Simulation summary

With r²SCAN, we obtain for the (112) surface plane of Ca-Au compound Ca$_6$Au$_5$ [Immm] a γ$_{surf}$ of 0.70 J/m2.
Calculations on B$_4$AsP$_3$ [P3m1] (start: r²SCAN) with G0W0 from r2SCAN yield a lowest direct QP gap from one-shot GW starting from r2SCAN of 3.58 eV and a r2SCAN-based G0W0 direct–fundamental gap difference of 1.76 eV.
With r²SCAN, we obtain for ordered ReGa$_{0.5}$Al$_{0.5}$ [P4mm] a volumetric mass density of 13.78 g/cm³, a formation energy with respect to competing phases of 44 meV/atom, a cohesive energy per atom of 5.60 eV per atom and a DOS(E$_F$) of 0.16 per eV per atom.
With r²SCAN, we obtain for Na13Nb4O17 [P-1] (element: O) a surface V_O formation energy of 3.64 eV.
Calculations on Ta$_5$Ge$_3$B [P6$_3$/mcm] with r²SCAN yield an atomic volume of 15.1 A^3/atom.
With HSE, we obtain for hafnium rhenium nitride (HfRe$_2$N$_6$) [I4$_1$/amd] a computed lowest direct bandgap of 1.22 eV and a computed E$_g$^SOC of 1.16 eV.
With r2SCAN+rVV10, we obtain for W4NiSi8P16 [R3m] a volumetric mass density of 4.81 g/cm³, a formation energy with respect to competing phases of 53 meV/atom and a cohesive energy per atom of 4.88 eV per atom.
Calculations on Si7C7F [P-3m1] with r2SCAN+rVV10 yield a magnetic moment per atom of 0.00 μ_B/atom.
Calculations on zinc indium gallium oxide (Zn$_5$InGaO$_8$) [P2/m] with r²SCAN yield a bulk modulus B of 161 GPa.
With r²SCAN, we obtain for Ti$_{19}$GeS$_{36}$ [P$\bar{3}$m1] an area fraction of the dominant facet family in the Wulff shape of 73 %, a flatness of the Wulff polyhedron of 8.09, an equilibrium crystal shape (ECS) elongation of 1 and a nanoparticle formation energy (size 5 nm) of -1.449 eV per atom.
With r2SCAN+rVV10, we obtain for bismuth diselenide (BiSe$_2$) [C2/m] a ⟨γ⟩_Wulff of 0.38 J/m2, an area fraction of the dominant facet family in the Wulff shape of 36 %, a flatness of the Wulff polyhedron of 1.5, an equilibrium crystal shape (ECS) elongation of 1.2, an equilibrium crystal shape (ECS) sphericity Ψ of 0.87 and a nanoparticle formation energy (size 5 nm) of -0.259 eV per atom.
Calculations on Li2GaTi2IrO8 [P212121] with r2SCAN+U yield a bulk modulus B of 140 GPa.
With r²SCAN, we obtain for the (001) surface plane of Ti-Cu-Al compound Ti$_7$CuAl$_4$ [Pm] a γ$_{surf}$ of 1.79 J/m2.
With r²SCAN, we obtain for the (010) surface plane of Co-Ni-Ir compound Co$_3$NiIr$_2$ [Pm] (slab: large) a DFT-r2SCAN H$_2$O adsorption energy of -0.45 eV, a DFT-r2SCAN NH$_3$ adsorption energy of -1.05 eV and an E$_{ads}$(H$_2$O) − E$_{ads}$(NH$_3$) (r2SCAN) of 0.60 eV.
With r²SCAN, we obtain for BaGeAs$_2$O$_6$ [Pa$\bar{3}$] an atomic volume of 14.2 A^3/atom.
With HSE06+D3, we obtain for rhombohedral cesium germanium bromide an E$_{form}$ of -1.23 eV per atom.
With r2SCAN+rVV10, we obtain for HgTi4Se8I [R3m] a computed energy gap of 0.00 eV.
Calculations on hafnium nitride (HfN) [P6$_3$/mmc] with a learned potential, on a structure that the potential relaxed and DFT didn't yield a volume after relaxation with a machine-learning interatomic potential instead of DFT of 11.77 A^3/atom, a MLFF formation energy E$_{form}$ of the MLFF-optimised structure without DFT re-optimisation of -1.748 eV per atom and a ΔE$_{MLIP}$ vs. competing phases (MLIP-relaxed, not DFT-relaxed) of 158 meV/atom. When HfN (B1, Fm-3m) is measured, the formation enthalpy is -88.2 kcal/mol (298 K). When HfN (Fm-3m) is measured, the volume is 11.53 Å³/atom (diffraction).
Calculations on the (01$\bar{1}$2) surface plane of Pt-Au-Zn-Al compound Pt$_3$Au$_3$Zn$_2$Al$_4$ [P$\bar{3}$m1] with r²SCAN yield a γ$_{surf}$ of 1.02 J/m2.
With r²SCAN, we obtain for cesium indium gallium fluoride (Cs$_2$InGaF$_6$) [Fm$\bar{3}$m] a volumetric mass density of 4.95 g/cm³, a formation energy with respect to competing phases of 34 meV/atom and a cohesive energy per atom of 3.98 eV per atom.
Calculations on Si$_6$Se [Cmcm] with DD-r2SCANH with spin-orbit coupling yield an excess of the smallest direct bandgap over the fundamental bandgap at the DD-r2SCANH level of 0.00 eV.
With r²SCAN, we obtain for the Ca-Pd-Au compound Ca$_2$PdAu [P4/mmm] an E$_{form}$ of -0.75 eV per atom.
With r²SCAN, we obtain for the (221) surface plane of Ca-Pt compound Ca$_3$Pt$_2$ [P4/mbm] an E$_{vac}$ − E$_F$ of 2.92 eV.
With r²SCAN, we obtain for the (10-10) surface of Mn2FeRh3 [P-3m1] a γ$_{surf}$ of 2.29 J/m2.